| Compound | Symmetry | Case | Functional | Remark | Highest-frequency Γ mode without LO–TO splitting [cm⁻¹] | observed |
|---|---|---|---|---|---|---|
| In$_{2}$Al$_{2}$P$_{3}$As | P$\bar{4}$m2 | uniaxial ε_[110] = +3%, ε$_{⊥}$ = 0 | HSE06 | without LO-TO splitting | 410 | - |
| NbRuIrMo | Pmmm | - | MACE-MPA-0 (machine-learned potential) | without LO-TO splitting | 195 | - |
| 2H-WSe2 | P63/mmc | +1.5% biaxial strain in the (0001) plane | rev-vdW-DF2 | without LO-TO splitting | 296 | unstrained WSe2 (P63/mmc): highest zone-centre phonon = 310 cm⁻¹ (resonant Raman scattering) |
| L12 Au$_{3}$Cu | - | -1.5% uniaxial deformation along [111] | GGA-PBEsol | without LO-TO splitting | 171 | - |
| TaNbAsP | Pmm2 | - | SevenNet-l3i5 (machine-learned potential) | without LO-TO splitting | 345 | - |
| Be$_{3}$Cd$_{2}$Zn$_{2}$Se$_{7}$ | R3m | - | GGA-PBEsol | without LO-TO splitting | 546 | - |
| Pb$_{2}$SeTe | P4/nmm | - | GFN1-xTB (tight binding) | without LO-TO splitting | 166 | - |
| Cd$_{2}$Al$_{2}$Se$_{5}$ | P$\bar{3}$m1 | - | r2SCAN+D3(BJ) | without LO-TO splitting | 470 | - |